Calculated properties

crystal & space group & case & method & remark & result & lab value \\
\hline
orthorhombic PbZn3Te2Se2 & Cmm2 & - & PBEsol+D3 & - & volume 26 Å³ per atom & - \\
monoclinic Sc4AsSbBi2 & P2/m & - & HSE & - & volume 25 Å³ per atom & - \\
monoclinic HfO2 & - & - & HSE & - & calculated smallest direct gap 5.771 eV & smallest direct gap 5.61 eV (monoclinic, powder, 300 K, diffuse reflectance) \\
BaSrMgMoO6 & F-43m & - & r2SCAN+D3(BJ) & - & static dielectric constant 26 & - \\
orthorhombic Ga2SeTe2 & Imm2 & - & HLE17 & - & electron effective mass 0.20 electron masses & - \\
orthorhombic Ti3V3MoW2Co3 & Imm2 & - & SevenNet-0 (machine-learned potential) & - & bulk modulus 210 GPa & - \\
Ti2In & Cmcm & - & HSE & - & lowest optical phonon at the zone centre (negative if imaginary) 28.33 cm⁻¹ & - \\
monoclinic Ta-Sn-Pb compound Ta9Sn2Pb & C2/m & -3.6% biaxial strain in the (100) plane & HSE & - & calculated band gap 0.0 eV & - \\
In4NSb3 & P3m1 & - & SG4 & - & volume 29 Å³ per atom & - \\
hexagonal titanium rhodium telluride (Ti6RhTe2) & P-62m & - & HSE & - & density of states within about 0.2 eV of the Fermi level 0.543 states/eV per atom & - \\
ScRu2P2 & I4/mmm & - & optB88-vdW & without LO-TO splitting & highest zone-center phonon 490 cm⁻¹ & - \\
hexagonal tantalum iridium germanide (TaIrGe) & P-6m2 & - & rSCAN & - & density of states within about 0.2 eV of the Fermi level 0.238 states/eV per atom & - \\
tetragonal barium ruthenium arsenide (BaRuAs) & P4/nmm & - & rMS-RPBEl & - & formation energy -0.7 eV per atom & - \\
TaCo3 & I4/mmm & - & GGA-PBEsol & without LO-TO splitting & highest zone-center phonon 248 cm⁻¹ & - \\
orthorhombic Mg-Mn-Pt compound MgMnPt2 & Pmmm & - & PBEsol+DMFT & - & largest lasting moment of a d shell in the paramagnet 3.953 μB; largest instantaneous moment of a d shell 4.045 μB & - \\
hexagonal Ni-Au-Sn compound NiAu2Sn2 & P-6m2 & - & PBEsol+DMFT & - & largest lasting moment of a d shell in the paramagnet 0.041 μB; largest instantaneous moment of a d shell 0.925 μB; mass enhancement of the quasiparticles 1.118 & - \\